First-principles data

formula, space group, case, experimental value, functional, remark, result
rhombohedral RhAl3S6, "R-3, rhombohedral", [0001] axis strained uniaxially by -0.8%, -, DFT-PBEsol, doubtful, direction-averaged optical dielectric constant 11.40; long-wavelength refractive index n_∞ averaged over polarisation directions 3.377
Cs2PdSe2, Immm, -, -, DFT-PBEsol, doubtful, "direction-averaged optical dielectric constant 6.692; average κ_L at 300 K 1.812 W/(m K); mean phonon thermal conductivity κ_ph at 300 K, excluding phonon-isotope scattering 1.823 W/(m K); long-wavelength refractive index n_∞ averaged over polarisation directions 2.587"
trigonal ordered Hf1.5Zr0.5InC, "P3m1, trigonal", -, -, DFT-PBEsol, -, volume 17.4 Å^3/atom
tetragonal Sc2RuNi, "P4/mmm, tetragonal", under 5 GPa, -, AM05, doubtful, average v_F 3.901 10⁵ m/s
tetragonal ordered Sc2Hf0.5Ti0.5In3, "I4/mmm, tetragonal", +2.25% (001) biaxial strain, -, DFT-r2SCAN, doubtful: two programs disagree under PBEsol, unit cell dimension c 25.82 Å
monoclinic PbZn4Te2Se3, "Cm, monoclinic", -, -, DFT-PBEsol, -, mean distance d_avg of the 4 nearest atoms from the Zn site 2.539 Å
CoTaO3, R-3, -, -, DFT-PBEsol, -, volume 10.7 Å^3/atom
full-Heusler Sr2AuBi, -, -, -, PET-OMat-S (machine-learned potential), -, formation energy per atom -0.85 eV atom⁻¹
tetragonal PtSe, "P4_2/mmc, tetragonal", -, -, optB88-vdW, -, N(E) within ~0.4 eV of E_F 0.390 states/eV per atom; highest phonon frequency at q = 0 for the cell used in the calculation 267.0 1/cm
tetragonal copper zinc tin sulphide, "P-42m, tetragonal", -3.6% (001) biaxial strain, -, DFT-HSE06, -, computed E_g 1.17 eV
MgZr3N, Pmmm, at 8 GPa, -, MACE-MPA-0 (machine-learned potential), -, minimum optical phonon frequency ω_min at the Γ point (imaginary modes negative) 112.1 1/cm
PtCu, P63/mmc, -, -, HSE12, -, volume 13.7 Å^3/atom
tetragonal SrCuAsF, "P4/nmm, tetragonal", -, -, vdW-DF2, -, formation energy per atom -1.90 eV atom⁻¹
monoclinic ordered Hf2AlSi1.5Ge0.5, "Cm, monoclinic", -, -, r2SCAN+SOC, -, volume 16.8 Å^3/atom
trigonal ordered Mg0.125Zn0.875S0.75Se0.25, "P3m1, trigonal", -, -, DFT-PBEsol, -, hole effective mass m_h* harmonically averaged over directions 0.397 m0; polycrystalline shear modulus in the Voigt-Reuss-Hill approximation 29.62 GPa; VRH-averaged elastic modulus E 78.08 GPa; elastic stiffness constant C11 114.4 GPa; elastic stiffness constant C12 54.98 GPa
27R-carborundum, -, +1.6% (0001) biaxial strain, "unstrained SiC (27-layer polytype, R3m): volume 10.34 Å³/atom (diffraction)", EDIP (force field), -, volume 10.6 Å^3/atom